Simulation summary

* Nb₃WC₂N₂ (No. 6): MACE-MPA-0 (machine-learned potential) average volume per atom 11.0 Å3/atom
* GeSi2C2Sn (Imm2), +0.75% biaxial strain in the (010) plane: PET-OMat-S (machine-learned potential) total energy per atom referenced to zero strain 1.413 meV atom⁻¹, average in-plane stress (tensile positive) 1.923 GPa
* InI (Cmcm), at 6 GPa: DFT (r2SCAN) average volume per atom 30.7 Å3/atom [expt.: InI (Cmcm) at ambient pressure: volume = 37.35 Å³/atom (diffraction)]
* SnPbZr2O6 (Pmm2), +0.75% uniaxial strain along [010]: DFT (PBE) electron effective mass 0.37 mₑ
* NiVSi (No. 216): DFT (PBEsol) lowest q = 0 optical phonon frequency ν_opt (minus sign if imaginary) 281.3 cm-1
* PbO (No. 129), fixed SnO cell: PBE+D3(BJ) calculated lowest direct bandgap 1.620 eV [expt.: unstrained PbO (P4/nmm): smallest direct gap = 2.84 eV (300 K, optical absorption)]
* RuIr2VO8 (Cmm2): CHGNet 0.3.0 (machine-learned potential) (remark: without LO-TO splitting) highest Γ-point phonon frequency 613 cm-1
* griceite (LiF): DFT (r2SCAN) lattice parameter along the a axis 3.979 Å, mass density 2.735 g/cm³, mean NN distance 1.989 Å, min. NN distance for Li 1.989 Å [expt.: a = 4.026 Å (cubic, 298 K, asymmetric X-ray film method), density = 2.64 g/cm³ (single crystal, 295.4 K)]
* CdTe (No. 180): DFT (r2SCAN) bulk modulus K 43 GPa [expt.: CdTe (zincblende, F-43m): bulk modulus = 42 GPa (powder, high-pressure XRD)]
* wurtzite AlAs, under biaxial strain of +3.6% in the (10-10) plane: DFT (PBE) (remark: doubtful) static k value 12.3 [expt.: unstrained AlAs (zincblende, F-43m): static permittivity = 10.1 (300 K)]
* SnAl (No. 187), under uniaxial strain of -4.5% in the [0001] direction: PET-OMAD-S (machine-learned potential) (remark: without LO-TO splitting) highest Γ-point phonon frequency 235 cm-1
* Ti₄CN₃ (No. 65): DFT (PBE) near-Fermi-level density of states (DOS, window half-width ≈ 0.2 eV) 0.372 states/eV per atom
* WReMoNbS₈ (No. 25), under biaxial strain of -1% in the (010) plane: r2SCAN+rVV10 near-Fermi-level density of states (DOS, window half-width ≈ 0.4 eV) 0.346 states/eV per atom
* ZrSi3C4 (P3m1): GFN1-xTB (tight binding) average volume per atom 12.8 Å3/atom
* TaSbO₅ (No. 107), under 8 GPa: DFT (PBEsol) calculated lowest direct bandgap 2.059 eV
* Bi5PSe3Te3 (P3m1): GFN1-xTB (tight binding) lowest q = 0 optical phonon frequency ν_opt (minus sign if imaginary) 10.95 cm-1